According to HSE06, B2 CoGa (uniaxial ε_[001] = +2%, ε_⊥ = 0) has a computed VBM–CBM gap of 0.00 eV.
According to r2SCAN, ordered Fe2Sb0.75As0.25 [I4mm, tetragonal] has a computed VBM–CBM gap of 0.00 eV.
At the r2SCAN level, B3As2Sb [I-4m2, tetragonal] ((001) plane strained biaxially by +2%) shows a computed VBM–CBM gap of 0.76 eV.
At the vdW-DF3-opt1 level, Sr2PtH4 [I4/mmm] (+1% biaxial strain in the (001) plane) shows a computed VBM–CBM gap of 1.21 eV.
According to N12, Ge2Sn4Se5Te [P3m1, trigonal] has a computed VBM–CBM gap of 0.37 eV.
At the HSE06 level, Au4PdSn3 [Pmm2, orthorhombic] shows a computed VBM–CBM gap of 0.00 eV.
According to revTPSS, Sb3GaS4Te2 [Cm] (on the lattice of In3GaS4Te2) has a computed VBM–CBM gap of 0.00 eV.
At the DD-r²SCANH level, Rb2SBr6 [Fm-3m, cubic] shows a computed VBM–CBM gap of 3.04 eV.
According to PBEsol, ordered Cs0.25K0.25Rb0.5LiTe [I4mm, tetragonal] ((001) plane strained biaxially by -1.5%) has a computed VBM–CBM gap of 2.30 eV.
According to HSE06, LuGe2NbO8 [I-4, tetragonal] has a computed VBM–CBM gap of 4.50 eV.
At the AM05 level, chalcopyrite AgGaS2 [I-42d] shows a computed VBM–CBM gap of 1.03 eV. In the lab, it shows a band gap of 2.7 eV (chalcopyrite, 298 K).
According to HSE06+D3(BJ), TaSe2 [P-6m2, hexagonal] ((0001) plane strained biaxially by -3%) has a computed VBM–CBM gap of 0.00 eV. Experiment gives unstrained TaSe2 (P63/mmc) a band gap of 0 eV (a metal, no gap).